First-principles data

Calculations on rhombohedral LaThAs₂ (space group R-3m, No. 166) (spin-orbit: if heavy) with the Boltzmann equation for a metal (r²SCAN, scaled by Ziman's formula, with PBEsol's spin-orbit correction) yield a Ziman resistivity ρe-ph at T = 77 K (r²SCAN plus SOC correction, if any) of 3.26 micro-ohm cm.
With DFT (PBEsol), we obtain for CoNiBe2 (space group Fm-3m) a ΔEf of -0.4 eV/atom.
With r²SCAN+rVV10, we obtain for the (110) surface of CsBaAsSe4 (space group Pnma) a γ_surf of 0.3 J/m2.
Calculations on monoclinic MnV₄O₁₀ (space group C2, No. 5) with r²SCANh yield a calculated direct band gap of 1.40 eV, a calculated density of 4.62 g cm⁻³ and an E_hull (compound itself excluded from the hull) of 25 meV/atom.
Calculations on tetragonal La₂Pd₁₁Ga₃Th₄O₁₀ (space group P4mm, No. 99) with Meep, on r²SCAN yield a WGP extinction ratio at 193 nm of 44.2 dB and a TM transmittance of the wire-grid polarizer at 193 nm of 28 %.
With r2SCAN meta-GGA, we obtain for cubic MgZr₃C (space group Pm-3m, No. 221) an average volume per atom of 19 Å³/atom.
Calculations on a (110) slab of orthorhombic HfTa₂ReOsB₂ (space group Amm2, No. 38) with r2SCAN meta-GGA yield a work function φ of 4.7 eV.
With r²SCAN+U, we obtain for monoclinic V₂Mo₂O₁₁ (space group C2/m, No. 12) a ΔEf of -2.1 eV/atom.
Calculations on the (010) surface of YTaB4 (space group Pbam) with r2SCAN meta-GGA yield a γ_surf of 2.6 J/m2.
Calculations on tetragonal Be₆As₂Se₃ (space group I-4m2, No. 119) with r²SCAN+rVV10 yield a calculated density of 4.17 g cm⁻³, an E_hull (compound itself excluded from the hull) of 12 meV/atom and a crystal binding energy relative to isolated atoms of 4.00 eV/atom.
With r2SCAN meta-GGA, we obtain for a (001) slab of orthorhombic YB₂C₃ (space group Cmmm, No. 65) a γ_surf of 1.6 J/m2.
With r²SCAN+rVV10, we obtain for tetragonal BeSeO₄ (space group I-4, No. 82) a calculated direct band gap of 5.55 eV.
With HSE06 hybrid DFT, we obtain for monoclinic TmBiO₃ (space group C2/c, No. 15) (remark: 4f moments left out) a net magnetic moment μ of 0.0 μ_B/atom.
With Meep, on r²SCAN with the gap of HSE06, we obtain for NaLiYScSeS3 (space group R3m) (gap: HSE06, wavelength: 214, period: 100, width: 30, height: 150) a WGP extinction ratio at λ = 214 nm of 40.6 dB and a WGP transmittance T at λ = 214 nm of 34 %.
With DD-RSH-CAM, we obtain for perovskite NaMgH₃ a calculated Eg^dir − Eg (DD-RSH-CAM) of 0.00 eV.
Calculations on BaCaN4 (space group C2/m) with DFT-LDA yield a bulk modulus of 86 GPa.
With PBEsol, at 300 K with vibrations, we obtain for tetragonal LaC₂ a finite-temperature volume V at 300 K (DFT-PBEsol, vibrations included) of 16.66 Å³/atom. In experiments on it, the volume is 16.95 Å³/atom (diffraction).
With r2SCAN meta-GGA, we obtain for trigonal KZr₂SbSe₆ (space group P-31m, No. 162) a calculated direct band gap of 1.77 eV.
Calculations on a (11-20) slab of rhombohedral ordered Sn₀.₇₅Ge₀.₂₅O (space group R3, No. 146) with r²SCAN+rVV10 yield a γ_surf of 0.7 J/m2.
With r²SCAN+U, we obtain for Y2AlMoO6 (space group P21/c) a ΔEf of -3.3 eV/atom.
With r2SCAN meta-GGA, we obtain for the (001) surface of NaZnSb (space group Pbca) (remark: may be polar) a γ_surf of 0.6 J/m2.
With r²SCAN+rVV10, we obtain for monoclinic AgInAl₄Te₈ (space group C2, No. 5) a lattice thermal conductivity along the a axis at 300 K from the Boltzmann transport equation with r2SCAN of 2.35 W/(m K), a lattice thermal conductivity along the b axis at 300 K (BTE, r2SCAN) of 2.40 W/(m K), a κph ∥ c (300 K, BTE, r2SCAN) of 2.38 W/(m K), a phonon mean free path at 50% cumulative lattice thermal conductivity at 300 K (BTE, r2SCAN) of 95.8 nm, a lattice contribution to the thermal conductivity at 300 K (directional average, single isotope per element, r2SCAN + BTE) of 2.40 W/(m K) and a four-phonon scattering rate of heat-carrying phonons normalized to their total rate at 300 K (Boltzmann equation, r2SCAN functional) of 12.5 %.
With r2SCAN meta-GGA, we obtain for GdCuO2 (space group R-3m) a calculated density of 6.56 g cm⁻³, an E_hull (compound itself excluded from the hull) of 22 meV/atom and a crystal binding energy relative to isolated atoms of 5.90 eV/atom.
Calculations on monoclinic NbTeOF₇ (space group Cm, No. 8) with r²SCAN+rVV10 yield a ΔEf of -2.7 eV/atom.